1. Au3Cs3P2 (space group R-3m): PBEsol+D3 harmonic average of the effective mass of holes over crystal directions 0.789 m0
2. PbAl2Fe3 (space group P-6m2): GGA-PBEsol polycrystalline transverse sound velocity 3.014 km/s, Debye temperature Θ_D from the average sound velocity 397.7 K
3. CaAl2S4 (space group R-3m): HSE06+D3(BJ) CBM effective mass 0.29 m0
4. In2BiTe (space group R-3m): HSE electronic DOS in a window of about ±0.2 eV centered on the Fermi energy 0.309 states/eV per atom, average electron speed at the Fermi level 10.98 10⁵ m/s, Voigt–Reuss–Hill shear modulus 18.57 GPa, aggregate Young's modulus Y (VRH) 49.33 GPa, C11 71.43 GPa, C12 32.90 GPa
5. GdSnO (space group P4/nmm): PBEsol+SOC magnetic moment per atom 2.3 μB/atom
6. Bi3K3Te2SSe3 (space group Cm): HISS V/N 32 A^3/atom
7. PtZr2H2 (space group I4/mmm): r²SCAN (remark: without LO-TO splitting) ω_max(Γ) 1163 cm^-1
8. anatase TiO2, +1.6% [001] uniaxial strain, lateral dimensions fixed: PET-OMAD-S (machine-learned potential) (remark: without LO-TO splitting) ω_max(Γ) 606 cm^-1; vs lab value: unstrained TiO2 (anatase, I41/amd): highest zone-centre phonon = 639 cm⁻¹ (powder, Raman)
9. WMn3B8 (space group Fmmm): GGA-PBEsol magnetic moment per atom 0.5 μB/atom
10. Mg3Ir2Rh (space group P4/mmm): HSE V/N 15 A^3/atom
11. YAl2 (space group I4/mmm): GGA-PBEsol V/N 21 A^3/atom
12. CdPt5 (space group P4/mmm): GGA-PBEsol V/N 16 A^3/atom
13. AgCaO2 (space group C2/m): MACE-MPA-0 (machine-learned potential) (remark: doubtful) Voigt–Reuss–Hill shear modulus 26.28 GPa, aggregate Young's modulus Y (VRH) 71.61 GPa, max. Γ phonon freq. (computed cell) 415.7 cm^-1, Poisson's ratio from the Hill-averaged bulk and shear moduli 0.362, longitudinal sound speed in the polycrystalline material 4.747 km/s, polycrystalline transverse sound velocity 2.205 km/s
14. MgHgS2 (space group P3m1): DFT-LDA V/N 23 A^3/atom
15. CaMgGe (space group P63/mmc): GGA-PBEsol (remark: without LO-TO splitting) ω_max(Γ) 303 cm^-1
16. Zn6SSeTe4 (space group P3m1): MN15 calculated electronic band gap 2.7 eV
17. α-GeTe, +0.75% shear deformation between [0001] and [1-100]: optB88-vdW calculated electronic band gap 0.7 eV; vs lab value: unstrained GeTe (R3m): optical gap = 0.8 eV (crystalline, approximate absorption edge, probably Burstein-shifted above the true gap)
18. Mg4SnSe2Te3 (space group R3m), +2% biaxial strain in the (0001) plane: BEEF-vdW V/N 27 A^3/atom
19. Co2Nb (space group Immm): r2SCAN+SOC magnetic moment per atom 0.8 μB/atom
20. Na2ScCl5 (space group P4/mmm): SCAN+rVV10 (remark: doubtful) CBM effective mass 2.91 m0
21. BiPtLaO6 (space group P312): optB88-vdW (remark: doubtful: it includes the strain energy of another functional's geometry) enthalpy of formation -1.8 eV atom⁻¹
22. ordered PbS0.8Se0.2 (space group I4/mmm): r²SCAN enthalpy of formation -0.7 eV atom⁻¹
23. InRaO6I (space group P312): GGA-PBEsol C33 94.24 GPa, C44 31.80 GPa, Poisson's ratio from the Hill-averaged bulk and shear moduli 0.323, longitudinal sound speed in the polycrystalline material 4.472 km/s, polycrystalline transverse sound velocity 2.285 km/s, Debye temperature Θ_D from the average sound velocity 298.4 K
24. CuIrMg4 (space group I422): r²SCAN V/N 18 A^3/atom
25. ordered Zr0.5Ti0.5Te2 (space group C2/m), uniaxial strain ε = +2.4% along [100]: DFT-LDA lowest zone-center optical phonon frequency (negative if imaginary) 75.91 cm^-1
26. cubic HgTe (space group F-43m), +1% equibiaxial strain in (110): PBEsol+SOC V/N 35 A^3/atom; vs lab value: unstrained HgTe (F-43m): volume = 33.85 Å³/atom (diffraction)
27. Cs2BiOF5 (space group I4mm): HSEsol calculated lowest direct bandgap 3.598 eV
28. PdPt5Ge3 (space group Amm2): GGA-PBEsol calculated electronic band gap 0.0 eV
29. CdMgSeTe (space group R3m): GGA-PBEsol C13 28.66 GPa, C33 65.51 GPa, C44 11.71 GPa, Poisson's ratio from the Hill-averaged bulk and shear moduli 0.353, longitudinal sound speed in the polycrystalline material 3.602 km/s, polycrystalline transverse sound velocity 1.718 km/s
30. Ga2PbCaO5 (space group Cm): WC CBM effective mass 0.34 m0
31. RuFrCl6 (space group R-3): HSE12 (remark: not the ground state; doubtful) CBM effective mass 2.21 m0
32. Al4PAsSb2 (space group Cm): r2SCAN+SOC enthalpy of formation -0.4 eV atom⁻¹